According to optB88-vdW, Pt$_\text{Au}$ in Mg$_3$Au$_2$Zn (No. 123) (1 in 16) has a DOS near E$_F$ (about ±0.4 eV) of 0.267 states/eV per atom.

According to HSE12, a sheet of AsSeCl (C2/m) (2 layers) has an electron effective mass m* of 0.43 m_0.

Measurements on Ag (Fm-3m) find a volume of 17.06 Å³/atom (diffraction). According to EAM (force field), metallic silver (Ag) (No. 229) has a cell volume per atom of 17.7 Å^3/atom.

At the DFT (PBEsol) level, Cu$_4$Zn$_2$Sn$_2$SeS$_3$Te$_4$ (No. 8) shows a cell volume per atom of 23.9 Å^3/atom.

At the r2SCAN meta-GGA level, Sr5InGa5 (P-6m2) shows an a of 5.836 angstrom and a cell length c of 10.48 angstrom.

According to N12, Cd$_\text{In}$ (site 1 of 5) in In$_5$GaPSb$_5$ (No. 8) (1 in 15) has a calculated energy gap between occupied and unoccupied states of 0.000 eV.

According to r2SCAN meta-GGA, the (10-10) surface of Sc2Zr3N4 (P-3m1) (11.1 Å film) has a DOS near E$_F$ (about ±0.2 eV) of 0.445 states/eV per atom.

At the r²SCAN+SOC level, Zr$_6$NbBi (No. 38) shows a calculated band-gap energy of 0.00 eV.

At the r2SCAN meta-GGA level, C$_\text{B}$ in HfV$_2$B$_6$ (No. 162) (1 in 18) shows an a of 5.226 angstrom, a cell length c of 3.235 angstrom, a mean distance between the dopant and its 3 nearest neighbours of 1.686 angstrom and a lattice volume change on a per-atom basis of -0.391 %.

At the r²SCAN+rVV10 level, neutral Ta$_\text{Al}$ in TaFe$_2$Al (No. 123) (32-atom cell) (remark: doubtful: the moment doesn't fit the electron count, so bands are partly filled on this k-mesh) shows a net spin magnetic moment per cell of 1.548 μ_B and a largest local magnetic moment (spin contribution) of 0.222 μ_B.

According to MS0, neutral V$_\text{P}$ (site 3 of 4) in In$_7$P$_4$Sb$_3$ (No. 1) (28-atom cell, from the pure elements) (remark: doubtful: it includes the strain energy of another functional's geometry) has a formation enthalpy of 2.28 eV.

According to r²SCAN+SOC, a (1 1 0) slab of Pd$_8$Cu (No. 139) (5.8 Å film) (remark: doubtful: it includes the strain energy of another functional's geometry) has a surface formation energy of 1.71 J/m2.

At the r2SCAN meta-GGA level, Cd$_\text{Mg}$ in CaMg$_2$Au$_2$ (No. 139) (1 in 10) shows a substitutional energy of 0.27 eV.

According to BEEF-vdW, HgSb$_2$ (No. 164) has a DOS near E$_F$ (about ±0.4 eV) of 0.333 states/eV per atom.

At the r²SCAN+rVV10 level, CaMg3O8 (R-3) (remark: doubtful: it includes the strain energy of another functional's geometry) shows a mixing energy relative to MgO$_2$ and CaO$_2$ in the Pa$\bar{3}$ structure of 11.44 meV/atom.

At the HLE16 level, a (1 0 0) slab of Sn$_5$SSe$_4$ (No. 12) (12.1 Å film) shows a valence band maximum below the vacuum level of 6.04 eV.